Computed values

compound & space group & case & method & remark & result & lab value \\
\hline
wurtzite GaN & P63mc & - & rev-vdW-DF2 & - & cell volume per atom 12 A^3/atom & volume 11.52 Å³/atom (diffraction) \\
Pb$_{2}$InNbO$_{6}$ & Amm2, No. 38 & - & r2SCAN meta-GGA & doubtful & electron band mass 0.91 mₑ & - \\
HfZr$_{2}$TiO$_{8}$ & Pm, No. 6 & -0.5% uniaxial strain along [001] & PET-MAD-S 1.6 (machine-learned potential) & - & E$_{strain}$ 0.061 meV atom⁻¹; uniaxial stress (tension positive) -0.190 GPa & - \\
Cs$_{2}$FeP$_{2}$O$_{7}$ & Cc, No. 9 & - & PBE+U & - & cell volume per atom 20 A^3/atom & - \\
3R-CaSi$_{2}$ & R$\bar{3}$m, No. 166 & - & DFT (PBE) & doubtful: it includes the strain energy of another functional's geometry & formation energy per atom -0.4 eV/atom & CaSi2 (C12, R-3m): formation enthalpy -151 kJ/mol (298 K) \\
GeSiO4 & I-4 & on the lattice of SnSiO4 & GLLB-SC & - & electron band mass 0.63 mₑ & - \\
Sr3CaPtO6 & R-3c & - & DFT (PBE) & - & softest optical mode frequency at q = 0 (negative if unstable) 104.7 cm-1; direction-averaged optical dielectric constant 4.551; n$_{∞}$ (orientational average) 2.133; Δn (n$_{e}$ − n$_{o}$) 0.077 & - \\
Hf$_{3}$NbN$_{4}$ & Pm$\bar{3}$m, No. 221 & - & DFT (PBEsol) & - & formation energy per atom -1.7 eV/atom & - \\
ordered Ga$_{0.5}$In$_{0.5}$Bi & P3m1, No. 156 & - & r2SCAN meta-GGA & - & calculated energy band gap 0.0 eV & - \\
Mg$_{2}$LaNbO$_{6}$ & C2/m, No. 12 & - & DFT (PBE) & - & calculated energy band gap 3.0 eV & - \\
stannite-type Cu$_{2}$MnSnS$_{4}$ & - & +1.5% uniaxial strain along [100] & DFT (PBE) & - & cell volume per atom 21 A^3/atom & - \\
InAlO$_{3}$ & R3c, No. 161 & - & HSE06 hybrid DFT & - & calculated energy band gap 4.1 eV & - \\
InAl$_{2}$PAs$_{2}$ & Imm2, No. 44 & - & DFT (PBE) & - & cell volume per atom 24 A^3/atom & - \\
Sn$_{2}$PtS$_{5}$Se & Cm, No. 8 & +2% biaxial strain in the (100) plane & DFT (PBE) & - & direction-averaged hole mass m$_{h}$ (harmonic mean) 0.469 mₑ & - \\
3R-NbSe$_{2}$ & - & -3% biaxial strain in the (0001) plane & PBE+D3(BJ) & - & perpendicular strain ε$_{⊥}$ along the (0001) normal 1.056 % & - \\
Mn$_{4}$SnSiO$_{8}$ & I$\bar{4}$m2, No. 119 & - & PBE+U & - & formation energy per atom -2.2 eV/atom & - \\